We ran GGA-PBE on calcium titanate [R-3, rhombohedral] and found that its volume is 12.4 Å³ per atom. In the lab, CaTiO3 (Pnma) shows a volume of 11.18 Å³/atom (298 K, diffraction).

We ran MACE-MPA-0 (machine-learned potential) on Ba2NbSnO6 [Pmm2, orthorhombic] (remark: doubtful) and found that its volume is 14.8 Å³ per atom.

We ran GGA-PBE on MoAg [R-3m, rhombohedral] and found that its density is 10.27 g/cm³, its mean distance to the nearest neighbour is 2.770 Å, its lattice constant a is 2.770 Å, its lattice constant c is 14.87 Å and its shortest distance from Mo to another atom is 2.770 Å.

We ran PET-MAD-S 1.6 (machine-learned potential) on TaV3Si3Ge [Pm, monoclinic] (remark: doubtful: it relaxed to a cell whose proportions differ from the given one's by over 8%) and found that its bulk modulus is 164 GPa.

We ran GGA-PBEsol on Hf2ZrNbO8 [P-4m2, tetragonal] (biaxial ε∥ = +1%, (110) plane) and found that its energy relative to the unstrained cell is 2.421 meV/atom and its mean in-plane stress, positive in tension is 3.934 GPa.

When PtFe [Pm-3m, cubic] is calculated with GGA-PBE (remark: not the ground state), the magnetic moment is 1.75 μB per atom. Experiment gives PtFe (L1_0, P4/mmm) a saturation moment per atom of 1.7 μB (approximate value, magnetometry).

We ran GGA-PBEsol on Pd3AuSn2 [P-3m1, trigonal] (ε_[1-100] = -2%, uniaxial) and found that its mean transverse strain is 0.866 %.

We ran GGA-PBE on Pb7SnS4Se4 [Cmmm, orthorhombic] (remark: doubtful: it includes the strain energy of another functional's geometry) and found that its formation energy is -0.51 eV per atom.